Calculated properties

| crystal | space group | case | experiment | functional | remark | result |
|---|---|---|---|---|---|---|
| CaO$_9$Pb$_2$Ta$_3$ | P4/mmm | +1% (001) biaxial strain | - | PBEsol | - | out-of-plane strain normal to (001) -0.523 % |
| C$_5$GePb$_6$ | P3m1 | - | - | rev-vdW-DF2 | - | volume 20.8 Å³/atom |
| rhombohedral dibismuth triselenide | R-3m | - | volume 28.38 Å³/atom (diffraction) | PET-OMAD-S+D3(BJ) (machine-learned potential) | - | volume 26.6 Å³/atom |
| C$_5$NNb$_2$Ta$_2$V$_2$ | Pm | -2% (001) biaxial strain | - | LDA | - | DOS near E$_F$ (about ±0.4 eV) 0.488 states/eV per atom |
| GeHf3O8 | P2/m | - | - | PW91 | doubtful: it includes the strain energy of another functional's geometry | heat of formation -3.02 eV atom⁻¹ |
| NaLaHf2O6 | P4/mmm | - | - | PBE+U | doubtful | electron effective mass m* 1.29 m_e |
| CoGeRuSi | Pm | - | - | WC | - | net magnetic moment μ 0.14 μ_B/atom |
| CuPtW$_6$ | Pm-3 | - | - | PET-OMat-S (machine-learned potential) | without LO-TO splitting | ω$_{max}$(Γ) 246 cm⁻¹ |
| La$_2$MgO$_4$ | I4/mmm | uniaxial ε_[110] = +2.4%, ε$_⊥$ = 0 | - | PBE+rVV10L | doubtful | direction-averaged hole mass m$_h$ (harmonic mean) 1.786 m_e |
| PbSSnTe | Pmm2 | -3% (001) biaxial strain | - | PBE | doubtful | strain energy E$_s$ 14.35 meV per atom |
| SnGe4Te5 | Cm | -1.2% uniaxial strain along [100] | - | LDA | - | strain energy E$_s$ 0.603 meV per atom; uniaxial stress σ (positive in tension) -0.562 GPa |
| Ni6BSi2 | P-62m | +1.6% uniaxial strain along [0001] | unstrained Ni6BSi2 (P-62m): volume 10.38 Å³/atom (diffraction) | PET-MAD-S 1.6 (machine-learned potential) | - | volume 10.1 Å³/atom |